Computed values

ordered AlP0.5Sb0.5 (C2, #5)
functional: PBE0@PBE
theoretical VBM–CBM gap: 1.8 eV

In2Ga2SSe3 (P3m1)
functional: PBE+D3(BJ)
B0: 29 GPa

ordered InSe0.5Te0.125S0.375, two-dimensional (2D) nanosheet
functional: GGA-PBE
average nearest-neighbor distance: 2.633 Å
separation of the outermost nuclei along the surface normal: 5.688 Å
unit-cell parameter a: 8.079 Å
average distance from S to its 3 nearest neighbors: 2.569 Å
average distance from Te to its 3 nearest neighbors: 2.841 Å

ordered Ta0.75Nb0.25C (P-6m2, #187), point defect O_{C} (next to 5 Ta), substitution level 1/16
functional: DFT-LDA
remark: doubtful: it includes the strain energy of another functional's geometry
substitutional energy: -2.4 eV

Na2PS3 (C2/m), neutral P interstitial, 36-atom cell
functional: GGA-PBE
net spin magnetic moment per cell: 1 Bohr magnetons
maximum site-projected spin moment: 0.247 Bohr magnetons

BiSb3Te6 (Pm, #6), two-dimensional (2D) nanosheet, 1L nanosheet
functional: PBE+D3(BJ)
ionization potential (IP): 5.0 eV

ordered YInAl1.5Ga0.5O6 (R3, #146)
functional: GGA-PBEsol
ρ: 5.642 g cm⁻³
average nearest-neighbor distance: 1.987 Å
unit-cell parameter a: 5.293 Å
unit-cell edge length c: 27.30 Å
average distance from Ga to its 6 nearest neighbors: 2.037 Å
average distance from Al to its 6 nearest neighbors: 1.960 Å

1T-VTe2 (P-3m1), sheet, 4 layers
functional: r2SCAN+D3(BJ)
net spin moment: 0.4 Bohr magnetons per atom

Mg2Ge2As3P (C2)
functional: LAK
remark: doubtful: it includes the strain energy of another functional's geometry
formation energy from the elements: -0.4 eV atom⁻¹

SrTiGeO5 (P21/c, #14), point defect Va_{O}⁰ (site 4 of 5), relative to the pure elements, supercell of 32 atoms
functional: MACE-MPA-0 (machine-learned potential)
energy of formation: 4.7 eV

galena (PbS) (Fm-3m), neutral S vacancy, 32-atom cell, Pb-rich
functional: GGA-PBE
remark: doubtful
energy of formation: 0.9 eV

Hf3SSe5 (Cm, #8)
functional: GGA-PBE
remark: doubtful: it includes the strain energy of another functional's geometry
formation energy from the elements: -1.4 eV atom⁻¹

CrB-type ThIr, point defect Ga_{Ir}, substitution level 1/12
functional: PET-OMat-S (machine-learned potential)
substitutional energy: 1.0 eV

Ge2Si3C3Sn2 (R3m, #160)
functional: PBE+rVV10L
remark: doubtful: it includes the strain energy of another functional's geometry
formation energy from the elements: 0.5 eV atom⁻¹

TiFe(110) surface (Pm-3m, #221), d_slab = 6.2 Å
functional: r2SCAN meta-GGA
remark: doubtful
electronic DOS in a window of about ±0.2 eV centered on the Fermi energy: 0.938 states/eV per atom

thallous oxide (R-3m, #166)
functional: rev-vdW-DF2
remark: doubtful
harmonic mean of the directional hole effective masses: 0.460 m_e

α-stannous oxide, two-dimensional (2D) nanosheet, number of layers: 2
functional: r2SCAN+D3(BJ)
theoretical VBM–CBM gap: 1.2 eV
measured: SnO (P4/nmm): optical gap = 4.2 eV (nanostructure, 1 layer, electron energy-loss onset)

sanmartinite (zinc tungstate), (010) face, d_slab = 11.6 Å
functional: SevenNet-l3i5 (machine-learned potential)
surface energy: 0.3 J/m^2

ordered W0.5Mo0.5S1.5Se0.5, point defect Sc_{Mo} in a sheet, 25% Sc-doped
functional: SCAN
remark: doubtful
net spin magnetic moment per cell: 0.999 Bohr magnetons
maximum site-projected spin moment: 0.361 Bohr magnetons

antimony(III) sulfide (Pnma, #62), two-dimensional (2D) nanosheet, number of layers: 2
functional: r2SCAN+D3(BJ)
ionization potential (IP): 5.5 eV

In3P2Sb (Imm2), (100) surface, 8.6 Å film
functional: GGA-PBEsol
ionization potential (IP): 5.0 eV

Ca3Hg2(100) surface (P4/mbm, #127), d_slab = 12.6 Å
functional: GGA-PBE
WF: 3.0 eV

TaNbCN (P3m1), (11-20) surface, 6.0 Å film
functional: GGA-PBE
electronic DOS in a window of about ±0.2 eV centered on the Fermi energy: 0.652 states/eV per atom

Au5Sn (R32, #155), point defect Zn_{Sn}, substitution level 1/4
functional: PET-OMAD-S (machine-learned potential)
substitutional energy: -0.2 eV

RhCoAl2 (P4/mmm, #123)
functional: GGA-PBE
V/N: 13 Å^3/atom

IrNiSi2(100) surface (Pmn21, #31), d_slab = 7.0 Å
functional: vdW-DF-C09
remark: doubtful: it includes the strain energy of another functional's geometry
surface energy: 2.6 J/m^2

β-silicon nitride(0001) surface (P63/m, #176), d_slab = 4.4 Å
functional: GGA-PBEsol
E_vac − E_CBM: 4.7 eV
measured: Si3N4 (amorphous): electron affinity = 2.1 eV

KBrF6 (R-3), (11-20) surface, 3.8 Å film
functional: GGA-PBEsol
average nearest-neighbor distance: 1.987 Å
slab thickness between the outermost nuclei: 2.619 Å
shortest nearest-neighbor distance: 1.880 Å

delafossite LaCuO2(11-20) surface, d_slab = 7.7 Å
functional: HSE06 hybrid DFT
theoretical minimum direct band gap: 3.524 eV

mercurous sulphate (P2/c, #13)
functional: r2SCAN+D3(BJ)
average distance from S to its 4 nearest neighbors: 1.483 Å

copper(II) oxide(101) surface (P42/mmc, #131), d_slab = 7.6 Å
functional: vdW-DF-cx
remark: doubtful: it includes the strain energy of another functional's geometry
surface energy: 0.9 J/m^2

cesium tetrabromoaluminate(100) surface (Pnma, #62), d_slab = 12.6 Å
functional: GGA-PBEsol
theoretical minimum direct band gap: 4.379 eV